Co3 Cu1 Mo3 (R3m), under an applied pressure of 16 GPa by PBEsol+DMFT → largest lasting moment of a d shell in the paramagnet 0.359 μB, largest instantaneous moment of a d shell 1.742 μB, mass enhancement of the quasiparticles 1.472
Ag2 Hg1 Se3 Sn1 Te1 (Cm) by HSE12 → calculated smallest direct gap 0.673 eV
36H-SiC, uniaxial strain ∥ [0001]: +3% by HSE06 hybrid DFT → calculated band gap 2.61 eV [experimental value: unstrained SiC (2H, P63mc): band gap = 3.33 eV]
Al1 Cu1 Mn1 Pt1 (F-43m), moments aligned ↑↑↓↓ by DFT-LDA → density of states within about 0.4 eV of the Fermi level 0.578 states/eV per atom, largest spin moment on one atom 3.227 μB
Al1 As2 B5 N4 (R3) by GFN1-xTB (tight binding) → volume 9.5 Å³ per atom
MgSnO3 (P4mm), on the lattice of MgTiO3 by r2SCAN+D3(BJ) → mean electron effective mass 0.28 electron masses
Al1 Fe1 H6 Na1 (P312), under biaxial strain of -1.5% in the (0001) plane by TASK → mean electron effective mass 1.13 electron masses
Ca1 Cs1 P1 (P4/nmm) by DFT-LDA → formation energy -0.90 eV per atom
Al3 Ga2 In1 Sb6 (R3) by r2SCAN meta-GGA → bulk modulus 53 GPa
Ca1 Sn2 Zn2 (I4/mmm) by GGA-PBEsol → formation energy -0.25 eV per atom
CoAuPd4Sn6 (P-3m1) by GGA-PBEsol → density of states within about 0.4 eV of the Fermi level 0.483 states/eV per atom
Mo₂GaC MAX phase (P6₃/mmc), ε = +1.5% along [11-20], all other strain components zero by PET-MAD-S 1.6 (machine-learned potential) → energy relative to the unstrained cell 2.319 meV/atom, uniaxial stress, positive in tension 3.754 GPa
Co4 Fe4 Mn1 Ni1 (P4mm), uniaxial strain ∥ [110]: -3% by MEAM (force field) → energy relative to the unstrained cell 2.317 meV/atom, uniaxial stress, positive in tension -1.922 GPa
Cd2AuZn3 (R-3m), -1% biaxial strain in the (0001) plane by GGA-PBEsol (remark: doubtful) → energy relative to the unstrained cell 1.780 meV/atom
Al3 Ni1 Y1 (Pnma), uniaxial strain ∥ [010]: +0.75% by r2SCAN meta-GGA → lattice constant a 8.106 Å, lattice constant b 4.056 Å, lattice constant c 10.58 Å, density 4.365 g/cm³, mean distance to the nearest neighbour 2.523 Å, shortest distance from Y to its first shell of neighbours 3.022 Å [experimental value: Al3 Ni1 Y1 (Pnma): a = 8.153 Å (polycrystal, X-ray powder diffraction, on the paper's own axes)]
RbGdTe2 (R-3m) by r2SCAN meta-GGA (remark: without LO-TO splitting) → highest zone-center phonon frequency 143 cm⁻¹